First-principles data

VKO₃ [C2/c, monoclinic] by HSE => computed smallest direct gap 4.85 eV [experiment: VKO3 (Pbcm): band gap 3.1 eV (powder, 295 K, diffuse reflectance)]
HfSn2S4 [Pbam] by r²SCAN+rVV10 => computed smallest direct gap 1.26 eV
TiPd₂O₆ [P4₂/mnm, tetragonal] by HSE => computed smallest direct gap 1.73 eV
TbBO3 [C2/c] by HSE (remark: 4f levels left out) => computed smallest direct gap 7.16 eV
PtCoNaO₄ [Pnma, orthorhombic] by HSE => computed smallest direct gap 2.68 eV
ordered IrGe₀.₅Si₀.₅P [Pm, monoclinic] by HSE => computed smallest direct gap 1.12 eV, mass per unit volume 9.89 g/cm^3, decomposition energy ΔEd (compound minus competing phases) 51 meV/atom
SrCdO2 [Fd-3m] by HSE => computed smallest direct gap 3.68 eV
PON [I2₁2₁2₁, orthorhombic] by r²SCAN => computed smallest direct gap 6.27 eV
Al3Ge10P3 [Pmm2] by HSE => computed smallest direct gap 0.96 eV, computed band gap in the presence of spin-orbit coupling 0.82 eV
Mg2Ti3O8 [P-1] by PBE0 => computed smallest direct gap 5.92 eV, mass per unit volume 3.91 g/cm^3, decomposition energy ΔEd (compound minus competing phases) 29 meV/atom
Sn₂O₉P₂ [Pnma, orthorhombic] by HSE => computed smallest direct gap 4.46 eV, computed band gap in the presence of spin-orbit coupling 4.46 eV
Ga₂MgTe₂Se₂ [C2, monoclinic] by HSE => computed smallest direct gap 2.38 eV
NbNaSiO₅ [P2₁/c, monoclinic] by HSE => computed smallest direct gap 5.04 eV
Ru₂GdSb [Fm-3m, cubic] by HSE => computed smallest direct gap 0.27 eV
Mo₂BiLu₃O₁₂ [C2, monoclinic] by r²SCAN+U => computed smallest direct gap 2.48 eV
Rb2Se5 [P212121] by HSE => computed smallest direct gap 1.69 eV